Calculated properties

CuPt-type In0.5Al0.5P, (11-20) slab, slab thickness = 6.1 Å by DFT-PBE -> calculated band gap 0.67 eV; vs measured: In0.5Al0.5P (zincblende random alloy, F-43m): smallest direct gap 2.6 eV (film, low-temperature optical absorption)
NiTiSi2 in Pmmn by RPBE -> volume 13.7 Å3/atom
GaAlFe2F10 in C2/m by DFT-PBE -> theoretical density 3.708 g/cm3, avg. NN distance r_NN 1.868 Å, a-axis lattice constant 8.457 Å, lattice parameter b 6.353 Å, c lattice constant 7.383 Å, interaxial angle β in the conventional cell 115.9 deg
hexagonal diamond silicon in P6_3/mmc by HSE06@PBE -> calculated minimum direct band gap 1.689 eV; vs measured: Si (diamond, Fd-3m): smallest direct gap 3.4 eV (approximate)
Ru2LaAs2 in I4/mmm, neutral Ru interstitial (Ru(i)), cell size N_atoms = 25 by DFT-r2SCAN -> D(E) averaged from about 0.4 eV below to about 0.4 eV above E_F 0.452 states/eV per atom
Mn4Sb3As in P-6m2 by DFT-PBE -> theoretical density 7.088 g/cm3, avg. NN distance r_NN 2.677 Å, a-axis lattice constant 3.992 Å, c lattice constant 11.20 Å, average distance from Sb to its 6 nearest neighbors 2.713 Å, average distance from As to its 6 nearest neighbors 2.649 Å
zinc-blende GaP in F-43m, (110) surface, 17.5 Å film by SevenNet-0 (machine-learned potential) -> E_surf 0.69 J m⁻²; vs measured: surface energy 1.5 J/m² (single crystal, (110) face, indentation bend fracture)
ordered Cd0.6Zn0.4S in Cm, (0 1 0) slab, slab thickness = 8.1 Å by DFT-PBE -> calculated band gap 1.88 eV
Ag2ZnSiSO3 in Pc by MACE-MPA-0+D3(BJ) (machine-learned potential) -> bulk modulus 78 GPa
ordered Mg0.6Cd0.4O in Immm, (0 1 0) slab, slab thickness = 6.7 Å by DFT-PBE (remark: doubtful: it includes the strain energy of another functional's geometry) -> E_surf 0.55 J m⁻²
MoW2 in Cmmm by PET-MAD-S 1.6 (machine-learned potential) -> enthalpy of formation -0.01 eV/atom
beta-tin nitride by DFT-PBEsol (remark: without LO-TO splitting) -> highest-frequency Γ mode without LO–TO splitting 765 cm⁻¹